Computed values

Crystal	Space group	Case	Functional	Result	observed
In9RhTe8 (indium rhodium telluride)	R-3, no. 148	-	r²SCAN+rVV10	net magnetic moment 0.0 μB/atom	-
CsBa6HfRu4O18	P-3m1, no. 164	face: (0 0 1)	r²SCAN+rVV10	mean surface energy of the equilibrium shape 0.65 J/m²; share of the equilibrium shape on its main form of face 55 %; flatness of the equilibrium shape 2.63; elongation of the equilibrium shape 1; sphericity of the equilibrium shape 0.77; formation energy of a 5 nm particle -2.281 eV per atom	-
Cd6(SH)S5Cl	Pmc21	-	HSE06+D3	net magnetic moment 0.0 μB/atom	-
Na3As (sodium arsenide)	P6_3/m, no. 176	-	r²SCAN+rVV10	volume 30 Å³/atom	Na3As (P63/mmc): volume = 25.17 Å³/atom (diffraction)
Y6WO12 (yttrium tungsten oxide)	R-3, no. 148	(21-31) slab	r2SCAN	surface energy 1.0 J/m2	-
Cd5(SH)S4Cl	Pmn2_1, no. 31	(010) slab	HSE06, as a correction to r²SCAN+rVV10	ionisation energy by HSE06 6.95 eV; electron affinity by HSE06 at the most stable face 4.67 eV	-
YBiOS2	P4/nmm, no. 129	-	r2SCAN	shear modulus 26 GPa; Young's modulus 70 GPa	-
Y5Ru3 intermetallic	P6_3/mcm, no. 193	(0001) slab	r2SCAN	adsorption energy of whole CH4 in r2SCAN -0.20 eV	-
In2TiNb12O33	Cmmm	(010) surface	r2SCAN	ionization energy 6.0 eV	-
TiAl2Ge (titanium aluminum germanide)	Pmma, no. 51	-	r2SCAN	shear modulus 57 GPa; Young's modulus 146 GPa	-
D019 WIr3	-	(10-13) slab	r2SCAN	work function 4.9 eV	-
Zr3Pb2N2 (zirconium lead nitride)	R-3m, no. 166	-	r2SCAN	volume 19 Å³/atom	-